First-principles data

Experimentally, Y2O3 (Ia-3) has a formation enthalpy of -455.4 kcal/mol (cubic, 298 K). Calculations on cubic Y2O3 (space group Ia-3, No. 206) with r2SCAN+U yield a formation energy of -3.96 eV/atom. Calculations on LiGaAl2As2Se2 (space group P-4m2, No. 115) with r2SCAN+rVV10 yield a bulk modulus of 56 GPa. Calculations on LaY5W4Sb2O24 (space group P2) with DD-r2SCANH with spin-orbit coupling yield a calculated band gap of 3.29 eV. Calculations on LaBi3O9 (space group P-31m, No. 162) with HSE06 yield a calculated band gap of 1.82 eV. Calculations on Zr3Au4Sn4 (space group Immm, No. 71) with r2SCAN (remark: the magnetic order is undecided) yield a largest atomic moment of 0.11 μB, a magnetisation of 0.02 T, a size of the spin polarisation at Fermi level of 23 % and a lead of parallel spins over the best other order of 0.0 meV per magnetic atom. With r2SCAN, we obtain for a (102) slab of EuPt2Si2 (space group I4/mmm, No. 139) a work function of 3.54 eV. With a Pourbaix diagram (r2SCAN, with tabulated energies of ions and oxides), we obtain for TaWCN (space group Pmm2) (pH: 0) a driving force to decompose in water at pH 0 and 0.3 V of 1.53 eV per atom, a share of its atoms other than O and H that dissolve or leave as gas at pH 0 and 0.3 V of 50 % and a volume of the solids with oxygen that it turns into at pH 0 and 0.3 V, over its own of 2.4. With r2SCAN+rVV10, we obtain for a (10-14) slab of Ag3InSb2S6 (space group R3, No. 146) a surface energy of 0.44 J/m2. Calculations on Li2W2O7 (space group P-1, No. 2) with r2SCAN yield a shear modulus of 30 GPa and a Young's modulus of 77 GPa. With r2SCAN, we obtain for WNiPt (space group P21/m) a net magnetic moment of 0.00 μB/atom. With r2SCAN+rVV10, we obtain for Rb(HNO3)2(NO3) (space group P1) a net magnetic moment of 0.00 μB/atom. With r2SCAN, we obtain for Li6Gd2UN6 (space group P-31m, No. 162) (remark: the magnetic order is undecided) a largest atomic moment of 6.89 μB, a magnetisation of 0.00 T and a lead of parallel spins over the best other order of 0.0 meV per magnetic atom.